DFT results

tetragonal PdSn₃P₄ (I4̄2m) was studied in SCAN, where its density of electronic states g(E) within roughly 0.2 eV on either side of the Fermi level equals 0.069 states/eV per atom.

Within MS0, tetragonal UFe₄Si₄ (I4/m) (+1.2% biaxial strain in the (001) plane) (remark: not the ground state) is found to have a density of electronic states g(E) within roughly 0.2 eV on either side of the Fermi level of 0.810 states/eV per atom, a spin polarization around the Fermi energy of 53.62 % and a max. atomic spin moment m_s of 2.022 μ_B.

tetragonal Hf₂TaGe₂ (P4/mbm) was studied in optB88-vdW, where its density of electronic states g(E) within roughly 0.2 eV on either side of the Fermi level equals 0.398 states/eV per atom.

tetragonal Fe₅SnAl₄ (P4/mmm) (on the lattice of Fe5GaAl4) was studied in LDA, where its density of electronic states g(E) within roughly 0.2 eV on either side of the Fermi level equals 1.041 states/eV per atom, its spin polarization around the Fermi energy equals -40.83 % and its max. atomic spin moment m_s equals 0.657 μ_B.

Within PBEsol, ThSi2-type YSi₂ (I4₁/amd) is found to have a density of electronic states g(E) within roughly 0.2 eV on either side of the Fermi level of 0.408 states/eV per atom.

Within SG4, cubic perovskite KOsO₃ is found to have a density of electronic states g(E) within roughly 0.2 eV on either side of the Fermi level of 0.594 states/eV per atom, a G_VRH of 110.5 GPa, an E_Hill of 282.9 GPa, an elastic modulus C11 of 411.4 GPa, an elastic modulus C12 of 116.8 GPa and an elastic modulus C44 of 90.97 GPa.

Within optB86b-vdW, MoPt2-type VNi₂ (+3.6% biaxial strain in the (001) plane) is found to have a density of electronic states g(E) within roughly 0.2 eV on either side of the Fermi level of 0.964 states/eV per atom and a Fermi velocity averaged over the Fermi surface of 3.218 10⁵ m/s.

orthorhombic PbHgSe₂ (Amm2) (at 4 GPa) was studied in r²SCAN+rVV10, where its density of electronic states g(E) within roughly 0.2 eV on either side of the Fermi level equals 0.239 states/eV per atom and its Fermi velocity averaged over the Fermi surface equals 5.140 10⁵ m/s.

Within PBEsol, Mn2Fe3Co2Pt (C2/m) (+2.4% uniaxial strain along [001]) is found to have a density of electronic states g(E) within roughly 0.2 eV on either side of the Fermi level of 0.649 states/eV per atom, a spin polarization around the Fermi energy of 23.90 %, a max. atomic spin moment m_s of 2.982 μ_B, a total energy per atom referenced to zero strain of 3.144 meV/atom and a uniaxial stress (tension positive) of 3.544 GPa.

trigonal Fe₂In₃ (P3̄m1) (-1% biaxial strain in the (0001) plane) was studied in WC, where its density of electronic states g(E) within roughly 0.2 eV on either side of the Fermi level equals 0.468 states/eV per atom, its spin polarization around the Fermi energy equals -44.61 %, its max. atomic spin moment m_s equals 2.268 μ_B, its total energy per atom referenced to zero strain equals 2.550 meV/atom and its average in-plane stress (σ_xx + σ_yy)/2 (tensile > 0) equals -2.215 GPa.

tetragonal Ir₂GeSi (P4/nmm) was studied in mBEEF, where its density of electronic states g(E) within roughly 0.2 eV on either side of the Fermi level equals 0.669 states/eV per atom.

Within LDA, MoNi4 (I4/m) (-0.75% uniaxial strain along [110]) is found to have a density of electronic states g(E) within roughly 0.2 eV on either side of the Fermi level of 1.025 states/eV per atom.

hexagonal ZrIrSi (P6̄2m) was studied in HSE06, where its density of electronic states g(E) within roughly 0.2 eV on either side of the Fermi level equals 0.326 states/eV per atom.

rhombohedral Ti₄NbCN₄ (R3m) was studied in r2SCAN, where its density of electronic states g(E) within roughly 0.2 eV on either side of the Fermi level equals 0.390 states/eV per atom.

Within SCC-DFTB (tight binding), orthorhombic Ag₅Si (Amm2) (+1% uniaxial strain along [100]) is found to have a density of electronic states g(E) within roughly 0.2 eV on either side of the Fermi level of 0.385 states/eV per atom, a total energy per atom referenced to zero strain of 0.548 meV/atom and a uniaxial stress (tension positive) of 0.946 GPa.

Pb3Hg2S4Te (R3m) (at 2 GPa) was studied in TM, where its density of electronic states g(E) within roughly 0.2 eV on either side of the Fermi level equals 0.073 states/eV per atom.

NbIr (P4/mmm) (-1% uniaxial strain along [001]) was studied in SCAN, where its density of electronic states g(E) within roughly 0.2 eV on either side of the Fermi level equals 0.750 states/eV per atom and its Fermi velocity averaged over the Fermi surface equals 6.449 10⁵ m/s.

Within HSE06, cubic LuAgCuAl (F4̄3m) is found to have a density of electronic states g(E) within roughly 0.2 eV on either side of the Fermi level of 0.270 states/eV per atom and a Fermi velocity averaged over the Fermi surface of 8.679 10⁵ m/s.

Within SCAN, rhombohedral TiNbN₂ (R3̄m) is found to have a density of electronic states g(E) within roughly 0.2 eV on either side of the Fermi level of 0.412 states/eV per atom and a Fermi velocity averaged over the Fermi surface of 7.283 10⁵ m/s.

Within optB88-vdW, orthorhombic Sr₂Cu₂SnGe₃ (Amm2) is found to have a density of electronic states g(E) within roughly 0.2 eV on either side of the Fermi level of 0.375 states/eV per atom.

UCu2Si2 (P4/nmm) was studied in r2SCAN, where its density of electronic states g(E) within roughly 0.2 eV on either side of the Fermi level equals 0.547 states/eV per atom, its spin polarization around the Fermi energy equals 45.13 % and its max. atomic spin moment m_s equals 2.188 μ_B. Measurements on UCu2Si2 (I4/mmm) find an ordered moment of 2 μB (for U, neutron powder diffraction).

trigonal PbRh₂S₆ (P3̄1m) was studied in r2SCAN, where its density of electronic states g(E) within roughly 0.2 eV on either side of the Fermi level equals 0.513 states/eV per atom.

Within PBEsol, FeNi5Al2 (I4/mmm) is found to have a density of electronic states g(E) within roughly 0.2 eV on either side of the Fermi level of 0.844 states/eV per atom, a spin polarization around the Fermi energy of -69.66 % and a max. atomic spin moment m_s of 2.442 μ_B.

rhombohedral GeBi₂Se₄ (R3̄m) (-1.6% biaxial strain in the (0001) plane) was studied in PBEsol, where its density of electronic states g(E) within roughly 0.2 eV on either side of the Fermi level equals 0.444 states/eV per atom, its total energy per atom referenced to zero strain equals 2.678 meV/atom and its average in-plane stress (σ_xx + σ_yy)/2 (tensile > 0) equals -0.939 GPa.

trigonal MgLu₂S₃ (P3̄m1) was studied in HSE03, where its density of electronic states g(E) within roughly 0.2 eV on either side of the Fermi level equals 0.220 states/eV per atom, its G_VRH equals 47.65 GPa, its E_Hill equals 121.9 GPa, its elastic modulus C11 equals 146.0 GPa, its elastic modulus C12 equals 57.15 GPa and its elastic modulus C13 equals 69.35 GPa.

orthorhombic Ti₄MoSi₃ (Cmmm) (at 2 GPa) was studied in r2SCAN, where its density of electronic states g(E) within roughly 0.2 eV on either side of the Fermi level equals 0.815 states/eV per atom.

rhombohedral Pd₂Co₃Ni₂ (R3m) (-3% biaxial strain in the (11-20) plane, other dimensions held) was studied in PBEsol, where its density of electronic states g(E) within roughly 0.2 eV on either side of the Fermi level equals 1.118 states/eV per atom, its spin polarization around the Fermi energy equals -70.75 %, its max. atomic spin moment m_s equals 1.786 μ_B, its total energy per atom referenced to zero strain equals 37.50 meV/atom and its average in-plane stress (σ_xx + σ_yy)/2 (tensile > 0) equals -18.41 GPa.

tetragonal Ti₆CoCu (I4/mmm) was studied in LDA, where its density of electronic states g(E) within roughly 0.2 eV on either side of the Fermi level equals 1.052 states/eV per atom.

hexagonal Sn₆PdSe₂ (P6̄2m) was studied in HSE06, where its density of electronic states g(E) within roughly 0.2 eV on either side of the Fermi level equals 0.360 states/eV per atom.

NbSn (Pm-3m) was studied in r²SCAN+rVV10, where its density of electronic states g(E) within roughly 0.2 eV on either side of the Fermi level equals 0.820 states/eV per atom and its Fermi velocity averaged over the Fermi surface equals 4.777 10⁵ m/s.

orthorhombic NbMoB₂ (Amm2) was studied in OFR2, where its density of electronic states g(E) within roughly 0.2 eV on either side of the Fermi level equals 0.391 states/eV per atom and its Fermi velocity averaged over the Fermi surface equals 5.485 10⁵ m/s.

Within OFR2, RhNi2Cu2Al5 (P4mm) (-0.5% biaxial strain in the (001) plane) is found to have a density of electronic states g(E) within roughly 0.2 eV on either side of the Fermi level of 0.340 states/eV per atom.